Computed values

W3S2Se4 (P3m1) | GFN1-xTB (tight binding) (remark: doubtful: it relaxed to a cell whose proportions differ from the given one's by over 8%) | mean atomic volume 18.7 Å³/atom
R-Nb2O5 | PBEsol | mean atomic volume 13.9 Å³/atom; vs experiment: volume = 14.64 Å³/atom (diffraction)